First-principles data

According to PBEsol, NiAs-type BaO in P63/mmc, No. 194 ((10-10) biaxial strain, ε = +1%) (remark: without LO-TO splitting) has a highest-frequency Γ mode without LO–TO splitting of 421 1/cm. Experimentally, unstrained BaO (Fm-3m) has a highest zone-centre phonon of 146 cm⁻¹ (infrared TO mode).
At the PBEsol level, AlV6Sb in Pm-3, No. 200 shows an electronic DOS in a window of about ±0.2 eV centered on the Fermi energy of 1.552 states/eV per atom.
At the r2SCAN level, ordered Al0.5Ga1.5SSe2 in Cm, No. 8 shows an orientationally averaged effective hole mass (harmonic average) of 0.465 m_0, a highest zone-center phonon frequency of the computed cell of 476.1 1/cm and an energy relative to the composition-weighted average of Ga2SSe2 and Al2SSe2 in their I41md forms of 1.715 meV per atom.
According to r2SCAN-L, Nb2PtAu in P4/mmm (on the lattice of Nb2PtNi) has a calculated E_gap of 0.0 eV.
According to PBEsol, ordered Ga0.75Al0.25As0.5Sb0.5 in R3m, No. 160 has an atomic volume of 26 Å³/atom.
According to PET-MAD-S 1.6 (machine-learned potential), Ga3B2As4Sb in Cm, No. 8 has a Θ_D (elastic) of 392.9 K.
According to LDA, PtPbF6 in R-3 has an atomic volume of 14 Å³/atom.
According to LDA, Pb5SeTe4 in C2/m (+2% biaxial strain in the (010) plane) has an atomic volume of 33 Å³/atom.
According to mBJ, TiPbTeO6 in P312, No. 149 has an orientationally averaged effective hole mass (harmonic average) of 0.743 m_0.
According to PBEsol, Zn2AuHf in F-43m, No. 216 has a ΔE_f of -0.3 eV/atom.
At the HSE06 level, ordered Sr0.5Ca0.5ScNO in Pm, No. 6 (remark: doubtful) shows an orientationally averaged effective hole mass (harmonic average) of 1.357 m_0.
At the PET-OMat-S (machine-learned potential) level, Sn3As2S6 in P-3, No. 147 shows a B_0 of 34 GPa.
At the HSE06 level, Zr3C2 in P-3m1, No. 164 shows an atomic volume of 16 Å³/atom.
At the MACE-MPA-0 (machine-learned potential) level, SnHgS2 in R-3m (remark: without LO-TO splitting) shows a highest-frequency Γ mode without LO–TO splitting of 335 1/cm.
According to HSE06, wurtzite InP in P63mc, No. 186 (-2.4% uniaxial deformation along [11-20]) has an a-axis length of 4.169 Å, a lattice parameter c of 6.861 Å, a crystal density of 4.768 g/cm³, an avg. NN distance r_NN of 2.538 Å, a minimum first-shell coordination distance d_min of In of 2.538 Å and a distance from indium to the furthest atom in its first coordination sphere of 2.558 Å. When InP (P63mc) is measured, a = 4.142, c = 6.801 Å (nanostructure, X-ray diffraction). When unstrained InP (zincblende, F-43m) is measured, the density is 4.78 g/cm³.
At the r2SCAN+D4 level, Na2LaTlI6 in R3 (at 3 GPa) shows a lowest optical phonon frequency at Γ (imaginary shown as negative) of 25.84 1/cm, an orientationally averaged electronic relative permittivity ε_r,∞ of 4.309, a long-wavelength index of refraction (isotropic average) of 2.076 and a refractive index difference n_e − n_o of -0.022.